Simulation summary

Ta4WRu3 (I4/mmm) by optB88-vdW → DOS within ~0.4 eV of E_F 0.893 states/eV per atom
trigonal Mg2Pd3Sn (#164) by DFT (PBEsol) → bulk modulus B_0 122 GPa
Sc2RuCo (P4/mmm), (110) surface, 8.8 Å film by HISS → DOS within ~0.2 eV of E_F 0.563 states/eV per atom
tetragonal ZrNi8 (#139) by DFT (PBEsol) → net magnetization 0.22 Bohr magnetons per atom
YInO3 (P63cm), Nb substituting for In, 1 in 6 by HSE06 hybrid DFT → computed largest eigenvalue gap in the neighborhood of the Fermi level 2.207 eV, computed energy of the lowest unoccupied state relative to the highest occupied state 1.293 eV; vs expt.: undoped YInO3 (P63cm): band gap = 3.8 eV (powder, diffuse reflectance edge)
Ba2MoO4 (I4/mmm), neutral B interstitial, 35-atom cell by r2SCAN meta-GGA → maximum change in position of a host atom 0.211 angstrom
BeGeN2 (Pna21), (010) surface, 11.8 Å film by SevenNet-l3i5 (machine-learned potential) → surface energy γ 1.96 J/m^2
tetragonal Ti2GeO6 (#136) by rigid-ion Morse (force field) → G_VRH 141.3 GPa, VRH Young's modulus 355.2 GPa, second-order elastic constant C11 375.7 GPa, second-order elastic constant C12 167.5 GPa, second-order elastic constant C13 156.7 GPa, second-order elastic constant C33 493.6 GPa
orthorhombic Ra2PdO3(001) (#71), 6.7 Å thick layer by r2SCAN meta-GGA → surface energy γ 0.44 J/m^2
monoclinic ZrSi2 (zirconium disilicide) (#15) by r2SCAN+SOC → DOS within ~0.4 eV of E_F 0.254 states/eV per atom
TaWMo4Al2 (R-3m) by HSE06 hybrid DFT (remark: doubtful: it includes the strain energy of another functional's geometry) → ΔE_f 0.00 eV atom⁻¹
monoclinic Pd4Ag3Cu (#12) by TM → DOS within ~0.4 eV of E_F 0.613 states/eV per atom
VCr4Ir5 (P4/mmm), Co substituting for Ir (site 3 of 3), 10% Co by DFT-LDA → DOS within ~0.4 eV of E_F 1.064 states/eV per atom
Zr3Cr2N5 (C2/m), neutral Zr vacancy (site 2 of 2), 30-atom cell, from the pure elements by DFT (PBEsol) → formation energy E_f 3.19 eV
trigonal ZrNbMn4(10-10) (#164), 4.2 Å thick layer by HSE06 hybrid DFT → DOS within ~0.2 eV of E_F 0.703 states/eV per atom, near-E_F spin polarization -9.51 %, largest local spin magnetic moment μ_spin 4.297 Bohr magnetons
monoclinic Al3Ga3PAs2Sb3 (#8) by DFT (PBEsol) → ΔH_mix relative to Ga6PAs2Sb3 (Cm) and Al6PAs2Sb3 (Cm) 20.24 meV/atom